FePtNi2 (space group Pmmm) / PET-OMat-S (machine-learned potential) / bulk modulus 188 GPa
tetragonal ordered Ge₀.₂₅Si₀.₇₅O₂ (space group No. 81), neutral vacant Si site (Vac_Si) (site 2 of 2), 24-atom supercell, referenced to the pure elements / MACE-MPA-0 (machine-learned potential) / formation energy 16.16 eV
GeSSe, 2D sheet / revPBE+D3 (remark: doubtful) / electron affinity 5.71 eV
monoclinic MgCaC₄ (space group No. 8) / PBE0@PBE / calculated widest gap near the Fermi level 4.120 eV / calculated gap between filled and empty levels 4.120 eV
β-tin monotelluride, neutral vacant Sn site (Vac_Sn), 32-atom cell, Te-rich growth conditions / AM05 (remark: doubtful: it includes the strain energy of another functional's geometry) / formation energy 0.15 eV
tetragonal NiCoSi₄ (space group No. 123), As-on-Si substitution (As_Si), 25% As-doped, under -1% (001) epitaxial strain / DFT-PBE / density of states within about 0.4 eV of the Fermi level 0.312 states/eV per atom
rock-salt rubidium hydride, (110) surface, 8.4 Å thick / HSE06@PBE / calculated band gap 3.08 eV [observed: bulk RbH (Fm-3m): optical gap = 4.91 eV (at an unstated temperature, by optical transmission)]
calcite-type aluminium orthoborate (space group No. 167), Hg-on-Al substitution (Hg_Al), 1 in every 8 substituted / DFT-PBE / substitution energy 9.20 eV
orthorhombic Zn₂MgTe₃ (space group No. 44) / WC / calculated smallest direct gap 1.404 eV
rhombohedral V₂CO (space group No. 166), (11-20) surface, 8.7 Å thick / DFT-PBE (remark: doubtful: it includes the strain energy of another functional's geometry) / surface energy 2.23 J/m2
orthorhombic IrRu₂ (space group No. 71), (100) surface, 8.1 Å thick / DFT-r2SCAN / calculated band gap 0.00 eV
monoclinic LuYCl₆ (space group No. 5) / PET-MAD-S 1.6+D3(BJ) (machine-learned potential) / formation energy -2.67 eV/atom
orthorhombic Na₂SeO₄ (disodium selenate) (space group No. 70) / WC / electron effective mass 0.55 m_e
delta-molybdenum mononitride (space group No. 186), neutral O interstitial (Oᵢ), 32-atom host supercell / DFT (LDA) / density of states within about 0.4 eV of the Fermi level 0.443 states/eV per atom
L10 PtCo (space group No. 123), (110) surface, 9.4 Å thick / DFT-PBE (remark: doubtful) / spin polarisation near the Fermi level -68.39 %
rhombohedral Zn₂Cd₂SeTe₃ (space group No. 160), (11-20) surface, 11.1 Å thick / DFT-PBE / mean distance to the nearest neighbour 2.646 Å / distance between the film's outermost nuclei 9.803 Å / shortest distance between two atoms 2.608 Å
trigonal Ga₃InSe₃S (space group No. 156), Al-on-In substitution (Al_In), 1 in every 4 substituted / PBE+D3(BJ) / substitution energy -0.62 eV
cubic ordered Mo₃Ga₀.₅Al₀.₅ (space group No. 200), Cd-on-Ga substitution (Cd_Ga), 1 in every 4 substituted / PET-OMAD-S (machine-learned potential) / substitution energy 2.08 eV
tetragonal ordered Sn₀.₂₅Si₀.₂₅Ge₀.₅ (space group No. 115) / PW91 / volume 25.6 Å³/atom
rhombohedral Ba₂P (space group No. 166), (10-11) surface, 3.9 Å thick / MS2 (remark: doubtful: it includes the strain energy of another functional's geometry) / surface energy 0.42 J/m2
tetragonal WGeSi (space group No. 107), (110) surface, 11.5 Å thick / rSCAN (remark: doubtful: it includes the strain energy of another functional's geometry) / surface energy 2.12 J/m2
rhombohedral GaN (gallium(III) nitride) (space group No. 166), (11-20) surface, 4.7 Å thick / PBE+D3(BJ) (remark: doubtful: it includes the strain energy of another functional's geometry) / surface energy 1.68 J/m2
chalcopyrite AGS (space group No. 122), (110) surface, 8.2 Å thick / PBE+D3 / calculated smallest direct gap 1.833 eV [observed: bulk AgGaS2 (I-42d): band gap = 2.73 eV]
SnSi3C4 (space group P3m1) / DFT (LDA) (remark: doubtful: it includes the strain energy of another functional's geometry) / formation energy 0.13 eV/atom